Calculated properties

Formula & Space group & Case & experimental value & Functional & Result \\
\hline
orthorhombic Mg₂NbO₂F₃ & Pnma & - & - & r2SCAN & incompressibility 119 GPa \\
trigonal Na₂TiCl₆ & P3̄m1 & temperature: 300 & - & r2SCAN+U+rVV10 & lattice thermal conductivity along the c axis at 300 K (BTE, r2SCAN+U) 0.89 W/mK \\
hexagonal CsSnBi & P6₃mc & (0001) facet & - & r2SCAN & γ_surf 0.29 J m-2 \\
tetragonal ordered GaSb₀.₇₅As₀.₂₅ & I4̄2m & (1 0 1) facet & - & r2SCAN+rVV10 & γ_surf 0.84 J m-2 \\
rhombohedral AgScS₂ & R3̄m & temperature: 600, bands: hse06, carriers: holes, doping: 19 & - & AMSET without the carriers' screening of phonons (r2SCAN's bands fitted to HSE06's, with spin-orbit coupling) & relative contribution of polar optical phonons to hole scattering in the pure crystal at 600 K 82 %; polar optical phonon scattering rate of holes in the pure crystal at 600 K 325.4 per ps; AMSET electrical conductivity at 600 K for a hole concentration of 10¹⁹ cm⁻³ 12 S/cm; S (AMSET, p = 10¹⁹ cm⁻³, T = 600 K) 486 uV/K \\
Pb2CdMn2Se3Br4 & C2/m & - & - & r2SCAN+U+rVV10 & atomic volume 26.3 A^3/atom \\
triclinic Mg₄Zr₁₃O₃₀ & P1̄ & temperature: 300 & - & r2SCAN & κph ∥ c (300 K, BTE, r2SCAN) 1.34 W/mK \\
hexagonal BeTe & P6₃mc & - & BeTe (zincblende, F-43m): band gap = 2.7 eV & G0W0 with spin-orbit coupling & calculated band gap Eg 3.16 eV \\